First-principles data

r2SCAN+rVV10 run on RbMn2HTe2 (space group P4/mmm) finished: calculated least direct gap = 0.33 eV
HSE06 run on double perovskite Sr₂MgUO₆ finished: calculated band gap = 4.0 eV
r2SCAN+rVV10 run on Ge2 Mn6 Y1 (space group I4/mmm, No. 139) finished: density = 6.29 g/cm³, energy above competing phases = 21 meV/atom, cohesive energy = 4.01 eV/atom, states at Fermi level = 0.54 per eV per atom
r2SCAN run on Co2 Ga3 Ni4 Ta3 (space group I4/mmm, No. 139) finished: bulk modulus = 211 GPa
r2SCAN+rVV10 run on Cl6 Fe1 Sb1 Tl1 (space group P1̄, No. 2) (remark: the magnetic order is undecided) finished: largest atomic moment = 3.58 μB, magnetisation = 0.18 T, lead of parallel spins over the best other order = 0.0 meV per magnetic atom
PBE run on Cl6 Cr1 Mo1 (space group R3̄, No. 148) finished: density = 3.36 g/cm³, energy above competing phases = 137 meV/atom, cohesive energy = 3.31 eV/atom
r2SCAN+rVV10 run on NaBaBi (space group P-62m) finished: volume = 36 Å³ per atom [experimental value: volume = 36.16 Å³/atom (diffraction)]
r2SCAN+rVV10 run on Al1 Rb1 S2 (space group I4̄, No. 82) finished: volume = 25 Å³ per atom